DFT results

Q: What does DFT (r2SCAN) give for trigonal ordered Ta0.75Nb0.25Cr2 (space group P3m1, No. 156)?
A: The E_form is 0.09 eV per atom.

Task: estimate the DFT (r2SCAN) result for O_N in tetragonal Ta4CN2 (space group I4/mmm, No. 139) (25% O-doped).
Answer: near-Fermi-level density of states (DOS, window half-width ≈ 0.4 eV) 0.362 states/eV per atom

Task: estimate the PBE+D3 result for a two-dimensional crystal of monoclinic AgInI4 (space group P2/m, No. 10) (N = 3 layers).
Answer: ionization potential 5.56 eV

Task: estimate the r²SCAN+D3(BJ) result for a two-dimensional crystal of monoclinic TiSnS2Se2 (space group Cm, No. 8) (N = 2 layers) (remark: doubtful).
Answer: vacuum work function 5.97 eV

Task: estimate the DFT (LDA) result for a (001) surface slab of nickel monosilicide (about 8 Å thick, with germanium in place of the outermost silicon) (remark: doubtful).
Answer: near-Fermi-level density of states (DOS, window half-width ≈ 0.2 eV) 0.407 states/eV per atom

Task: estimate the WC result for cubic CsKAgGaF6 (space group F-43m, No. 216) (remark: doubtful).
Answer: m_h* (harmonic average over directions) 2.153 m_0

Q: What does MACE-MPA-0 (machine-learned potential) give for the dhcp elemental silver (0001) surface (slab thickness = 7.0 Å)?
A: The E_surf is 0.70 J m-2.
When Ag (phase not stated) is measured, the mean surface energy is 1.12 J/m² (at melting point).

Q: What does PET-OMat-S (machine-learned potential) give for tetragonal niobium phosphide (space group I4_1md, No. 109)?
A: The mean atomic volume is 16.2 Å^3/atom.

Q: What does DFT-PBEsol give for the trigonal ordered In0.5Ga0.5N (11-20) surface (space group P3m1, No. 156) (slab thickness = 5.0 Å)?
A: The E_surf is 1.51 J m-2.

Task: estimate the DFT-PBEsol result for Si_C (site 3 of 3) in triclinic Hf2Ti4C3N3 (space group P1, No. 1) (1 in every 6 substituted).
Answer: near-Fermi-level density of states (DOS, window half-width ≈ 0.4 eV) 0.320 states/eV per atom

Task: estimate the vdW-DF-cx result for the (10-10) surface of Pt2Al3 (space group P-3m1) (10.9 Å film).
Answer: vacuum work function 4.60 eV

Q: What does DFT-PBEsol give for the rhombohedral InAlSe3 (11-20) surface (space group R3c, No. 161) (slab thickness = 6.6 Å)?
A: The nearest-neighbor distance averaged over all atoms is 2.470 Å, the film thickness (nucleus to nucleus) is 5.787 Å and the minimum nearest-neighbour distance is 2.370 Å.

Q: What does DFT (LDA) give for tetragonal Ga2Al2PN3 (space group I-42m, No. 121)?
A: The E_form is -0.86 eV per atom.

Q: What does DFT-PBEsol give for the monoclinic ordered Zr0.5Ti0.5Si0.5Ge0.5 (010) surface (space group P2_1/m, No. 11) (slab thickness = 5.6 Å)?
A: The nearest-neighbor distance averaged over all atoms is 2.535 Å, the film thickness (nucleus to nucleus) is 4.021 Å and the minimum nearest-neighbour distance is 2.449 Å.

Q: What does DFT (r2SCAN) give for neutral V_Sb in orthorhombic ordered AlP0.25As0.5Sb0.25 (space group Pmm2, No. 25) (32-site supercell)?
A: The mean outward displacement of first-shell atoms from the defect site is -0.245 Å and the largest displacement of a host atom is 0.629 Å.

Task: estimate the DFT-PBEsol result for w-boron nitride.
Answer: mean atomic volume 5.9 Å^3/atom
When BN (F-43m) is measured, the volume is 5.91 Å³/atom (diffraction).

Task: estimate the HSE06@PBE result for the trigonal ZnCd2Se2Te (11-20) surface (space group P3m1, No. 156) (slab thickness = 8.8 Å).
Answer: electron affinity (EA) 3.91 eV

Task: estimate the PET-OMat-S (machine-learned potential) result for trigonal TbYZr2Ru4Cu4 (space group P3m1, No. 156).
Answer: G_VRH 27.35 GPa, E_Hill 76.58 GPa, single-crystal elastic constant C11 176.1 GPa, single-crystal elastic constant C12 125.5 GPa, single-crystal elastic constant C13 95.16 GPa and single-crystal elastic constant C33 172.8 GPa

Q: What does PET-MAD-S 1.6+D3(BJ) (machine-learned potential) give for BiSb3Se4Te2 (space group Pm)?
A: The lowest Γ-point phonon frequency excluding acoustic modes (imaginary reported as negative) is 37.97 cm⁻¹.

Task: estimate the DFT (r2SCAN) result for B_C (site 2 of 2) in trigonal Pb3C2Ge (space group P3m1, No. 156) (25% B-doped).
Answer: lattice parameter along the a axis 3.938 Å, c-axis lattice parameter 10.23 Å, average bond length at the dopant site (4 nearest neighbors) 2.360 Å and volumetric strain based on volume per atom 0.123 %

Q: What does DFT-PBE give for the MnP-type iridium monosilicide (100) surface (space group Pnma, No. 62) (slab thickness = 16.7 Å)?
A: The vacuum work function is 4.95 eV.
In experiments on IrSi (Pnma), the work function is 5.08 eV (photoemission in UHV).

Q: What does DFT-PBEsol give for the rhombohedral ordered In0.8Al0.2P (11-20) surface (space group R3m, No. 160) (slab thickness = 6.1 Å)?
A: The electron affinity (EA) is 4.76 eV.

Q: What does DFT (LDA) give for the monoclinic RuNiSi4 (100) surface (space group C2/m, No. 12) (slab thickness = 18.8 Å) (remark: doubtful: it includes the strain energy of another functional's geometry)?
A: The E_surf is 1.60 J m-2.

Q: What does DFT-PBE give for the rhombohedral Hf2CO (10-10) surface (space group R-3m, No. 166) (slab thickness = 4.7 Å)?
A: The vacuum work function is 3.82 eV.